First-principles data

[PBE] Pb2SSe in R-3m, (11-20) surface, 4.3 Å film: electron affinity = 3.14 eV
[PBEsol] ferroelectric LiNbO3 in No. 161, (11-20) face, film 5.1 angstroms in thickness: electron affinity = 2.78 eV; vs measured: LiNbO3 (R3c): electron affinity = 1.5 eV
[PBE+D3(BJ)] Bi2SSe2 in No. 166, nanosheet, 3-layer: electron affinity = 5.10 eV
[PBE+D3(BJ)] InGaSeTe in P3m1, sheet, 2 layers (remark: doubtful): electron affinity = 4.28 eV
[PBE] HInO2 in No. 31, (100) face, film 4.9 angstroms in thickness: electron affinity = 4.50 eV
[r²SCAN+D3(BJ)] NiGa2S4 in No. 164, nanosheet, 2-layer (remark: not the ground state): electron affinity = 3.73 eV
[PBEsol] alpha-cristobalite SiO2, (001) face, film 8.8 angstroms in thickness: electron affinity = 4.42 eV; vs measured: SiO2 (phase not stated): electron affinity = 0.9 eV
[LDA] wurtzite InAs in No. 186, (10-10) face, film 11.1 angstroms in thickness: electron affinity = 4.42 eV; vs measured: InAs (F-43m): electron affinity = 4.9 eV